DD-RSH-CAM gives Sr3Se2Te (P-3m1) a theoretical band gap of 2.99 eV.
DFT-r2SCAN predicts that alpha-MgSO4 has a theoretical band gap of 6.65 eV.
optB86b-vdW predicts that La2PtCuP2 (P-6m2, No. 187) has a theoretical band gap of 0.00 eV.
DFT-HSE06 predicts that BaAgGe3 (Fmm2) has a theoretical band gap of 0.00 eV.
AM05 gives PtAg2 (I4/mmm, No. 139) a theoretical band gap of 0.00 eV.
DFT-HSE06 gives GaPSSe3 (P1, No. 1) (cell parameters taken from GaAsSSe3) a theoretical band gap of 2.84 eV.
Hartree-Fock predicts that Ag2CdSnS2Se2 (Fmm2, No. 42) has a theoretical band gap of 7.14 eV.
DFT-r2SCAN predicts that YNi2B2C (I4/mmm, No. 139) (+1.2% (100) biaxial strain) has a theoretical band gap of 0.00 eV. Experimentally, unstrained YNi2B2C (I4/mmm) has a band gap of 0 eV (a metal, no gap).
DD-r²SCANH predicts that Ag3PO4 (I-42m, No. 121) has a theoretical band gap of 2.74 eV.
DFT-HSE06 predicts that Rb2K2BeAsP (R3m, No. 160) (uniaxially strained by -1% along [11-20]) has a theoretical band gap of 1.49 eV.
DFT-HSE06 gives LiScPtSi (F-43m) (+2% biaxial strain in the (001) plane, other dimensions held) a theoretical band gap of 1.48 eV.
DFT (LDA) gives Ca2SnGeCl8 (P-1, No. 2) a theoretical band gap of 2.68 eV.
vdW-DF2 predicts that Au2CuSbSe4 (I-42m, No. 121) has a theoretical band gap of 0.00 eV.
DFT-PBEsol predicts that TiIrCoGe (I-4m2, No. 119) (+2% strain along the [001] axis, no transverse cell relaxation) has a theoretical band gap of 0.00 eV.
r²SCANh gives ZnGa2S4 (C2/m, No. 12) a theoretical band gap of 1.88 eV.
MS2 predicts that B4PAs2Sb (R3m, No. 160) (biaxially strained by +1% in the (11-20) plane, cell otherwise fixed) has a theoretical band gap of 0.73 eV.
PBEsol+DMFT gives TiPt2Se6 (P-3m1, No. 164) (external pressure of 6 GPa) a theoretical band gap of 0.00 eV.
DFT-HSE06 gives MgCd3Se2Te2 (Cmm2, No. 35) a theoretical band gap of 1.74 eV.
r²SCAN+rVV10 predicts that PtCo2Si2 (P4/mbm, No. 127) has a theoretical band gap of 0.00 eV.
DFT-HSE06 gives Fr2MoOI5 (I4mm) (-4.5% uniaxial strain along [110]) (remark: not the ground state) a theoretical band gap of 1.62 eV.
DFT-HSE06 gives HfTaPt10 (C2/m, No. 12) (biaxially strained by -3% in the (001) plane, cell otherwise fixed) a theoretical band gap of 0.00 eV.
DD-r²SCANH+SOC gives HgGa4P4Se (R3m, No. 160) (-0.75% (0001) biaxial strain) a theoretical band gap of 1.63 eV.
BEEF-vdW predicts that In4SSeTe4 (Pm, No. 6) (cell parameters taken from Sb4SSeTe4) has a theoretical band gap of 0.00 eV.
AM05 predicts that Pd4Se (P-421c) (+1.2% uniaxial strain along [001]) has a theoretical band gap of 0.00 eV. When unstrained Pd4Se (P-421c) is measured, the band gap is 0 eV (a metal, no gap).
DFT-HSE06 predicts that HfRu3N4 (Pm-3m, No. 221) has a theoretical band gap of 0.00 eV.
DFT-HSE06 predicts that RaAgSF (P4/nmm, No. 129) has a theoretical band gap of 2.25 eV.
DFT-HSE06 predicts that NaGaGeSeS3 (P1, No. 1) has a theoretical band gap of 3.73 eV.
DFT-HSE06 gives ZrSi2 (Cmcm) (-3% biaxial strain in the (001) plane, other dimensions held) a theoretical band gap of 0.00 eV. As measured, unstrained ZrSi2 (Cmcm) has a band gap of 0 eV (metallic, no gap).
DFT-HSE06 predicts that EuSi2 (I4/mmm) has a theoretical band gap of 0.00 eV.
DFT-HSE06 predicts that AlNbO4 (Cmmm, No. 65) (+1% (100) biaxial strain) has a theoretical band gap of 3.11 eV.
SCAN gives K4ZnSb2 (R-3m, No. 166) a theoretical band gap of 1.25 eV.
PBEsol+D3(BJ) predicts that AlBP2 (P3m1, No. 156) has a theoretical band gap of 0.19 eV.